Experimentally, GaCl3 (C2/m) has a volume of 29.31 Å³/atom (diffraction). GaCl3 in C2/m was studied in PBE, where its mean atomic volume equals 37.7 Å3/atom.

Measurements on Na2MoO4 (Fd-3m) find a volume of 13.50 Å³/atom (298 K, diffraction). Na2MoO4 in Fd-3m was studied in r²SCAN, where its mean atomic volume equals 13.3 Å3/atom.

Experimentally, Bi2O2(SeO3) (Aem2) has a volume of 15.91 Å³/atom (293 K, diffraction). α-Bi2O2(SeO3) in Aem2 was studied in r2SCAN+rVV10, where its mean atomic volume equals 15.7 Å3/atom.

As measured, K3Ta2AsS11 (Cc) has a volume of 24.22 Å³/atom (100 K, diffraction). K3Ta2AsS11 in Cc was studied in PBE+D3, where its mean atomic volume equals 23.9 Å3/atom.

Measurements on Ce15B8N25 (R-3c) find a volume of 13.38 Å³/atom (diffraction). Within HSE06+D3, Ce15B8N25 in R-3c is found to have a mean atomic volume of 12.3 Å3/atom.

C14 YOs2 in P63/mmc was studied in revPBE+D3, where its mean atomic volume equals 17.5 Å3/atom.

Experiment gives HfSi (Pnma) a volume of 16.97 Å³/atom (diffraction). Within revPBE, FeB-type HfSi in Pnma is found to have a mean atomic volume of 17.4 Å3/atom.

In experiments on CeSn3 (Pm-3m), the volume is 26.14 Å³/atom (diffraction). Within BEEF-vdW, CeSn3 in Pm-3m is found to have a mean atomic volume of 27.2 Å3/atom.

Within OFR2, monoclinic Cu2GeS3 in Cc is found to have a mean atomic volume of 18.1 Å3/atom.

Within r2SCAN0, Cr2AlC MAX phase is found to have a mean atomic volume of 12.8 Å3/atom.

Experiment gives TaNi3 (Pmmn) a volume of 12.22 Å³/atom (diffraction). Within r2SCAN0, TaNi3 in P21/m is found to have a mean atomic volume of 12.2 Å3/atom.

As measured, TiNiSn (F-43m) has a volume of 17.47 Å³/atom (diffraction). Within HSE06+D3, half-Heusler TiNiSn in F-43m is found to have a mean atomic volume of 16.2 Å3/atom.

Experiment gives Cs2MgSn3Se8 (P212121) a volume of 33.29 Å³/atom (293 K, diffraction). Within PBE, Cs2MgSn3Se8 in P212121 is found to have a mean atomic volume of 37.5 Å3/atom.

When CsInTe2 (C2/c) is measured, the volume is 42.56 Å³/atom (293 K, diffraction). CsInTe2 in C2/c was studied in HSE06+D3 (remark: it relaxed far from the starting structure), where its mean atomic volume equals 40.6 Å3/atom.

Experimentally, PtGe (Pnma) has a volume of 16.14 Å³/atom (diffraction). Within LAK, MnP-type PtGe in Pnma is found to have a mean atomic volume of 17.1 Å3/atom.

In the lab, Co3Sn2S2 (R-3m) shows a volume of 15.54 Å³/atom (diffraction). Within RPBE, Co3Sn2S2 in R-3m is found to have a mean atomic volume of 16.2 Å3/atom.

As measured, BaGd2ZnO5 (Pnma) has a volume of 14.36 Å³/atom (diffraction). Within HSE06, BaGd2ZnO5 in Pnma is found to have a mean atomic volume of 14.3 Å3/atom.

When ZrSi2 (Cmcm) is measured, the volume is 16.71 Å³/atom (diffraction). C49 ZrSi2 was studied in MS2, where its mean atomic volume equals 16.6 Å3/atom.

Bi4GeTe7 in P-3m1 was studied in PBEsol, where its mean atomic volume equals 32.2 Å3/atom.

As measured, Re2O7 (P212121) has a volume of 14.38 Å³/atom (diffraction). Within PET-OMATPES (a learned potential that was trained on r2SCAN), at its own relaxed structure and not DFT's, Re2O7 in P212121 is found to have a mean atomic volume of 14.6 Å3/atom.

Experimentally, ThS (Fm-3m) has a volume of 22.80 Å³/atom (diffraction). Within AM05, NaCl-type ThS is found to have a mean atomic volume of 22.6 Å3/atom.

When GeP (C2/m) is measured, the volume is 20.75 Å³/atom (90 K, diffraction). monoclinic GeP in C2/m was studied in optB86b-vdW, where its mean atomic volume equals 20.8 Å3/atom.

NaH3Se2O6 in P21/c was studied in rev-vdW-DF2, where its mean atomic volume equals 11.8 Å3/atom.

Experimentally, NiGa (Pm-3m) has a volume of 12.09 Å³/atom (diffraction). B2 NiGa in Pm-3m was studied in revPBE+D3, where its mean atomic volume equals 11.8 Å3/atom.

Measurements on GeS (Pnma) find a volume of 20.48 Å³/atom (diffraction). orthorhombic GeS in Pnma was studied in rev-vdW-DF2, where its mean atomic volume equals 20.9 Å3/atom.

Experimentally, Ba2V2Te2O11 (P21/m) has a volume of 16.18 Å³/atom (293 K, diffraction). Within HSEsol, Ba2V2Te2O11 in P21/m is found to have a mean atomic volume of 15.8 Å3/atom.

Experiment gives TmIn3 (Pm-3m) a volume of 23.53 Å³/atom (diffraction). AuCu3-type TmIn3 was studied in LAK, where its mean atomic volume equals 25.4 Å3/atom.

Experiment gives ScNi2 (Fd-3m) a volume of 13.84 Å³/atom (diffraction). Within PBEsol, C15 ScNi2 is found to have a mean atomic volume of 13.2 Å3/atom.

In the lab, CrN (Fm-3m) shows a volume of 8.92 Å³/atom (diffraction). Within r2SCAN+D3, rock-salt CrN is found to have a mean atomic volume of 8.8 Å3/atom.

α-Nb2C in Pnma was studied in r²SCAN, where its mean atomic volume equals 14.1 Å3/atom.

Within HSEsol, DyCuGe in P63mc is found to have a mean atomic volume of 18.2 Å3/atom.

LaAl in Cmcm was studied in MS2, where its mean atomic volume equals 25.9 Å3/atom.